Computed values

germanium carbide in P6_3/mmc | GFN1-xTB (tight binding) (remark: doubtful: it relaxed to a cell whose proportions differ from the given one's by over 8%) | V/N: 20.7 Å³ per atom
Mg3Al in Pm-3m | GGA-PBEsol | V/N: 20.6 Å³ per atom
HfZn2Ge in P4/mmm | r²SCAN | V/N: 16.1 Å³ per atom
WTiO4 in Cmmm, -1% uniaxial strain along [001] | MACE-MPA-0 (machine-learned potential) (remark: doubtful: it relaxed to a cell whose proportions differ from the given one's by over 8%) | V/N: 11.5 Å³ per atom
Ge2SSe in Pmn21 | r²SCAN+rVV10 | V/N: 22.4 Å³ per atom
VRe4 in Fmmm | PET-OMAD-S (machine-learned potential) | V/N: 14.3 Å³ per atom
α-germanium | GFN1-xTB (tight binding) | V/N: 24.4 Å³ per atom [measured: volume 22.63 Å³/atom (diffraction)]
GeSi4C5 in R3m | GFN1-xTB (tight binding) | V/N: 11.5 Å³ per atom
VWO5 in I4mm | GGA-PBEsol | V/N: 16.5 Å³ per atom
PbVO2S in P4/mmm | GGA-PBE | V/N: 15.0 Å³ per atom
Fe2PdNi in P4/mmm, -1.5% equibiaxial strain in (001) | MACE-MPA-0 (machine-learned potential) | V/N: 12.5 Å³ per atom
Cd2Mg2ZnTe5 in R3m | DFT-LDA | V/N: 32.1 Å³ per atom